Crystal & Symmetry & System & Functional & Remark & Result & experiment \\
\hline
niobium diselenide (NbSe$_{2}$) & P6$_{3}$/mmc, hexagonal & 2D form, 2-layer-thick film & DFT (PBEsol) & - & E$_{vac}$ − E$_{F}$ 5.60 eV & NbSe2 (P63/mmc): work function = 5.9 eV \\
cubic niobium carbide (001) & - & 11.1 Å thick film & MEAM (force field) & - & surface energy σ 2.47 J/m^2 & NbC (Fm-3m): mean surface energy = 2.35 J/m² \\
Hf$_{2}$AgCd & P4mm, tetragonal & neutral point defect $\mathrm{Cd_{i}}$, biaxially strained by -1.5% in the (001) plane, cell of 32 atoms & vdW-DF-C09 & - & DOS near E$_{F}$ (about ±0.4 eV) 0.499 states/eV per atom & - \\
strontium disilicide (SrSi$_{2}$) & R$\bar{3}$m, rhombohedral & (11$\bar{2}$0) slab, 3.9 Å thick film & r2SCAN+D3(BJ) & doubtful & DOS near E$_{F}$ (about ±0.2 eV) 0.244 states/eV per atom & - \\
AlGaAs$_{2}$ & Cm, monoclinic & - & PW91 & - & calculated band gap E$_{g}$ 1.05 eV & - \\
BiSbSe$_{3}$ (100) & Pnma, orthorhombic & 17.4 Å thick film & DFT (PBEsol) & - & mean nearest-neighbour (NN) spacing 2.717 Å; slab thickness between the outermost nuclei 16.87 Å; shortest nearest-neighbor distance 2.590 Å & - \\
FeCoAs2 & Pmn21 & (010) surface, 10.4 Å film & DFT (PBEsol) & doubtful & mean nearest-neighbour (NN) spacing 2.310 Å; slab thickness between the outermost nuclei 9.811 Å; shortest nearest-neighbor distance 2.290 Å & - \\
Nb$_{6}$BiSb & Pm$\bar{3}$, cubic & - & DFT (PBE) & - & longitudinal sound speed in the polycrystalline material 5.203 km s⁻¹; polycrystalline shear wave velocity 2.752 km s⁻¹; Θ$_{D}$ (elastic) 343.4 K & - \\
silicon disulfide (SiS$_{2}$) & P4$_{2}$/nmc, tetragonal & 2D form, 2-layer-thick film & HSE06@PBE & - & calculated band gap E$_{g}$ 2.70 eV & - \\
GaScAlBN$_{4}$ & Aem2, orthorhombic & - & DFT (PBE) & - & volumetric mass density 4.224 g/cm^3; mean nearest-neighbour (NN) spacing 1.754 Å; a 6.462 Å; lattice parameter b 6.466 Å; lattice constant c 7.845 Å; mean separation ⟨d⟩ between aluminum and its 4 closest neighbors 1.911 Å & - \\
SnWS4 & - & sheet & HSE06 hybrid DFT & - & calculated band gap E$_{g}$ 0.00 eV & - \\
ScAl3N4 & Pm-3m & - & r2SCAN meta-GGA & - & volumetric mass density 4.112 g/cm^3; mean nearest-neighbour (NN) spacing 2.094 Å; a 4.188 Å; mean separation ⟨d⟩ between scandium and its 6 closest neighbors 2.094 Å; mean separation ⟨d⟩ between aluminum and its 6 closest neighbors 2.094 Å & - \\
MoTaSTe$_{3}$ & P3m1, trigonal & point defect $\mathrm{Bi_{Te}}$ (site 3 of 3), doped with 16.7% bismuth & PBE+D3(BJ) & - & a 3.442 Å; lattice constant c 13.41 Å; ⟨d⟩ from the doped site to its 3 NNs 2.955 Å; volume change per atom -0.448 % & - \\
HfSSe & P$\bar{3}$m1, trigonal & 2D form, 3-layer-thick film & DFT (PBE) & doubtful & CBM depth below vacuum 5.16 eV & - \\
SnGeSiN$_{4}$ & P2$_{1}$/m, monoclinic & - & DFT-LDA & - & bulk modulus 186 GPa & - \\
Ge2BiSbTe2Se3 & Cm & - & DFT (PBE) & doubtful: the cell and its end members may not have kept one structure & E$_{mix}$ (ref. Ge$_{2}$BiSbTe$_{5}$ and Ge$_{2}$BiSbSe$_{5}$, both Cm) 3.674 meV per atom & - \\
AuYSe$_{2}$ & P3m1, trigonal & - & PET-OMat-S (machine-learned potential) & - & VRH shear modulus G 10.03 GPa; E$_{VRH}$ 26.97 GPa; elastic constant C$_{11}$ 64.10 GPa; elastic constant C$_{12}$ 42.57 GPa; elastic constant C$_{13}$ 24.02 GPa; elastic constant C$_{33}$ 21.33 GPa & - \\
RbKZn$_{2}$F$_{6}$ & Fm$\bar{3}$m, cubic & - & PW91 & doubtful & hole conductivity effective mass (directional harmonic mean) 1.157 m0 & - \\
Sb2S3 & C2/m & sheet, 1 layer & PBE+D3(BJ) & - & CBM depth below vacuum 4.71 eV & - \\
HfTiGe$_{2}$Si$_{2}$ (100) & C2, monoclinic & 6.6 Å thick film & RPBE & - & DOS near E$_{F}$ (about ±0.2 eV) 0.588 states/eV per atom & - \\
TiSi3C4 & P3m1 & - & DFT (PBEsol) & - & atomic volume 11.0 Å^3/atom & - \\
GaAl$_{6}$ (100) & C2/m, monoclinic & 9.4 Å thick film & DFT (PBEsol) & - & calculated band gap E$_{g}$ 0.00 eV & - \\
cadmium chloride (CdCl$_{2}$) & R$\bar{3}$m, rhombohedral & 2D form, 5-layer-thick film & PBE+D3(BJ) & - & CBM depth below vacuum 4.37 eV & - \\
Mo$_{2}$S$_{3}$Se & Cm, monoclinic & 2D form, thickness 1 layer & HSE06@PBE & doubtful & CBM depth below vacuum 3.85 eV & - \\